First-principles data

Task: estimate the DFT-HSE06 result for TlPN2 in Fd-3m, #227.
Answer: me* 0.24 mₑ

Q: What does DSH give for BiLaRb2S4 in P2/m, #10 (under an applied pressure of 4 GPa)?
A: The calculated minimum direct energy gap is 3.466 eV.

Task: estimate the DFT-PBEsol result for Na3In2GaO6 in P-31m.
Answer: static dielectric constant ε0 12.3

Task: estimate the optPBE-vdW result for Ga2Al3N3P2 in R3m.
Answer: formation enthalpy -0.66 eV atom⁻¹

Q: What does r2SCAN+D3(BJ) give for γ-GaSe?
A: The ρ is 5.042 g/cm^3, the mean nearest-neighbour distance is 2.443 Å, the a-axis lattice constant is 3.754 Å, the c is 24.07 Å and the average distance from the Ga site to its 4 nearest neighbors is 2.450 Å.
Experimentally, GaSe (R3m) has a = 3.755, c = 23.92 Å (γ). Experimentally, GaSe (phase not stated) has a density of 5.03 g/cm³ (298 K).

Task: estimate the DFT (LDA) result for Sr2CdC3N6 in C2/m.
Answer: formation enthalpy -0.78 eV atom⁻¹

Task: estimate the r2SCAN+rVV10+SOC result for YBi3Se4F4 in P3m1.
Answer: calculated E_gap 1.51 eV

Q: What does DFT (LDA) give for ilmenite-type SnCdO3?
A: The formation enthalpy is -1.74 eV atom⁻¹.

Task: estimate the DFT-r2SCAN result for Pb3SrO4 in Pm, #6 (remark: doubtful: it includes the strain energy of another functional's geometry).
Answer: formation enthalpy -1.72 eV atom⁻¹

Task: estimate the DFT-HSE06 result for MgCaSeS in Amm2, #38 (ε_[010] = -2.4%, uniaxial).
Answer: maximum distance from Ca to its first-shell neighbors 3.033 Å and average lateral strain 0.543 %

Task: estimate the DFT-PBEsol result for GaLiSi2O6 in C222, #21.
Answer: formation enthalpy -2.57 eV atom⁻¹

Q: What does RPA@r2SCAN give for KNO2 in Cm, #8?
A: The formation enthalpy is -0.97 eV atom⁻¹.
In the lab, it shows a formation enthalpy of -370.2 kJ/mol (monoclinic, 298 K).

Q: What does RPA@r2SCAN give for BeLiSb in F-43m, #216?
A: The formation enthalpy is -0.27 eV atom⁻¹.

Task: estimate the DFT-HSE06 result for GaAgSeTe in I212121, #24 (lattice parameters set to AgAlSeTe values).
Answer: calculated E_gap 1.30 eV

Q: What does r2SCAN+SOC give for V3Si in P4/mmm, #123?
A: The cell volume per atom is 13.0 Å³/atom.
Experiment gives V3Si (Pm-3n) a volume of 13.15 Å³/atom (diffraction).

Q: What does DFT-PBEsol give for CdHg2Zn3S6 in Pmm2 (on the lattice of CdHg2Zn3Se6)?
A: The calculated minimum direct energy gap is 0.401 eV.